Simulation summary

compound, space group, system, theory, theoretical lowest direct bandgap [eV], expt.
WMoTe4, No. 51, "nanosheet, number of layers: 1", HSE06@PBE, 1.497, -
B2 KCl, Pm-3m, "(110) surface, 7.9 Å film", r²SCAN, 5.002, "bulk KCl (rock-salt, Fm-3m): band gap = 8.5 eV (approximate)"
Mg5Zn2O7, No. 12, -, HSE06@PBE, 5.341, -
ScGe2SbS5, P3m1, "sheet, 1 layer", HSE06, 1.165, -
ε-InSe, -, "nanosheet, number of layers: 1", LDA, 1.730, "InSe (P-6m2): optical gap = 2.84 eV (film, 1 layer, 300 K, photoluminescence)"
ST12 Ge, -, -, LDA, 0.242, -
zinc-blende ZnS, -, "(110)-oriented surface, d_slab = 7.6 Å", PBE, 2.552, "bulk ZnS (zincblende, F-43m): band gap = 3.8 eV (direct)"
wurtzite GaN, -, "(10-10)-oriented surface, d_slab = 11.0 Å", revPBE+D3(BJ), 1.704, "bulk GaN (wurtzite, P63mc): band gap = 3.42 eV"
Na2Mg2SbAs, No. 51, "(110)-oriented surface, d_slab = 4.5 Å", LDA, 0.973, -
rock-salt KF, -, -, revTPSS, 6.659, "band gap = 11.0 eV (NaCl structure, approximate value)"
Ga4AlP5, No. 160, "(11-20)-oriented surface, d_slab = 7.7 Å", PBEsol, 1.531, -
low cristobalite (SiO2), -, "(001)-oriented surface, d_slab = 7.1 Å", WC, 3.938, "bulk SiO2 (P42/mnm): optical gap = 8.75 eV (single crystal, 290 K, optical absorption threshold)"
PtS2, No. 164, "nanosheet, layer count 3", LDA, 1.029, -
2H-SnS2, -, "nanosheet, number of layers: 1", HSE06@PBE, 2.660, "bulk SnS2 (CdI2 type (C6), P-3m1): smallest direct gap = 2.88 eV (direct transition, optical absorption)"
InGaSb2, No. 156, "(11-20)-oriented surface, d_slab = 4.5 Å", PBEsol, 1.252, "bulk Ga0.5In0.5Sb (alloy, F-43m): band gap = 0.43 eV"
scheelite ZrGeO4, -, "(001)-oriented surface, d_slab = 10.5 Å", HSE06, 5.717, -
B1 ZnO, -, -, r²SCAN, 2.561, ZnO (P63mc): band gap = 3.44 eV (0 K)
GeSi2, No. 74, "(010)-oriented surface, film thickness: 5.8 Å, termination: H", GLLB-SC, 2.137, -
Ge4H, -, nanosheet, WC, 0.348, -
TiWO5, Pmn21, "(100) surface, 3.8 Å film", HSEsol, 4.247, -
InGa2P3, No. 156, -, HSE06@PBE, 1.824, -
CdZnSeTe, No. 156, "(11-20)-oriented surface, d_slab = 4.3 Å", PBE, 2.360, -
NaLi2H3, No. 164, "(10-10)-oriented surface, d_slab = 7.9 Å", HSE06@PBE, 3.622, -
monoclinic ZrO2, No. 14, "(010)-oriented surface, d_slab = 7.8 Å", PBEsol, 2.124, "bulk ZrO2 (monoclinic, P21/c): smallest direct gap = 5.3 eV (electron energy loss spectroscopy)"
GaAl4As5, Imm2, "(100) surface, 8.0 Å film", PBEsol, 1.065, -
Ge3H, -, "nanosheet, fluorine replacing the outermost hydrogen", HSE06, 0.931, -
BiSbSeTe2, No. 160, -, HSEsol, 0.230, -
LiZnP, -, "(110) slab, approximately 14 Å thick", PBE, 1.340, -
pyrite-type CdS2, No. 205, "(001)-oriented surface, d_slab = 9.4 Å", HSE06@PBE, 2.420, -
MgZnTe2, R3m, "(11-20) surface, 6.6 Å film", HSEsol, 2.748, -
CdI2-type HfS2, -, "nanosheet, number of layers: 1", optB88-vdW, 2.154, -
α-SnSe, -, "nanosheet, layer count 2", HSE06@PBE, 1.477, bulk SnSe (Pnma): smallest direct gap = 1.3 eV (bulk)